Calculated properties

Bi2BrICl4, sheet, +1% biaxial strain in its plane / RPBE / hole mass (harmonic mean over directions): 3.006 m_e
W₂S₃Se, 2D sheet / GFN1-xTB (tight binding) / hole mass (harmonic mean over directions): 0.711 m_e
GeSi₂ [P-3m1], +2% equibiaxial strain in (0001) / AM05 / hole mass (harmonic mean over directions): 0.219 m_e
LaAlY2O6 [P3m1] / PBE (remark: doubtful) / hole mass (harmonic mean over directions): 8.001 m_e
K3NaTe2O6 [P-3] / r2SCAN / hole mass (harmonic mean over directions): 2.092 m_e
HfZrGe₂O₈ [I-4], in the unit cell of HfZrSi₂O₈ / PBE (remark: doubtful) / hole mass (harmonic mean over directions): 1.401 m_e
SnCP₂H₅I₃ [Amm2] / PBE / hole mass (harmonic mean over directions): 0.846 m_e
ScPb2BiO6 [Fm-3m] / LDA (remark: doubtful) / hole mass (harmonic mean over directions): 1.941 m_e
GaIn6P7 [R3m] / LDA / hole mass (harmonic mean over directions): 0.109 m_e
W₄S₅Se₃ [P3m1] / AM05 / hole mass (harmonic mean over directions): 0.833 m_e
zirconium dibromide (ZrBr₂), 2D sheet / r2SCAN / hole mass (harmonic mean over directions): 1.043 m_e
WMoSTe2Se [Pmn21], +2.4% biaxial strain in the (010) plane / PBE+D3(BJ) / hole mass (harmonic mean over directions): 0.920 m_e / energy relative to the unstrained cell: 13.97 meV/atom / mean in-plane stress, positive in tension: 4.360 GPa
MgZnO₂ [Cm] / PBE (remark: doubtful) / hole mass (harmonic mean over directions): 0.827 m_e
GaBAs2 [R3m], at 3 GPa / PBE (remark: doubtful: the gap is so narrow that the bands may be inverted) / hole mass (harmonic mean over directions): 0.137 m_e
W₂Mo₂S₇Se [P3m1], -1% equibiaxial strain in (0001) / LDA / hole mass (harmonic mean over directions): 0.937 m_e
InGaAlP₃ [P3m1], +1.5% equibiaxial strain in (11-20) / PBEsol / hole mass (harmonic mean over directions): 0.260 m_e / energy relative to the unstrained cell: 4.739 meV/atom / mean in-plane stress, positive in tension: 2.335 GPa
H₄MgCdO₄, 2D sheet / r2SCAN (remark: doubtful) / hole mass (harmonic mean over directions): 1.208 m_e
AlGa₃P₄ [P-43m], (001)-plane biaxial strain: +2.4%, cell clamped out of plane / WC / hole mass (harmonic mean over directions): 0.218 m_e
CdHgS₂ [Cm], uniaxially strained by -0.5% along [100] / AM05 / hole mass (harmonic mean over directions): 0.200 m_e / energy relative to the unstrained cell: 0.093 meV/atom / uniaxial stress, positive in tension: -0.236 GPa
YGe2SbTe5 [P3m1], at 1 GPa / PBE / hole mass (harmonic mean over directions): 0.131 m_e
nickel bromide (NiBr₂) [R-3m] / WC / hole mass (harmonic mean over directions): 0.912 m_e / largest spin moment on one atom: 1.384 μB [experimental value: ordered moment = 2 μB (for Ni)]
scacchite (manganese(II) chloride) / LDA+U (remark: not the ground state) / hole mass (harmonic mean over directions): 1.230 m_e / largest spin moment on one atom: 4.626 μB
Hg₄GaVO₈ [F222], applied [001]–[010] shear of +5.4% / vdW-DF-C09 (remark: doubtful: the differences between the cells may be largely numerical noise or rounding) / hole mass (harmonic mean over directions): 2.629 m_e
CaPbPt₃O₈ [R3m] / PBEsol / hole mass (harmonic mean over directions): 1.462 m_e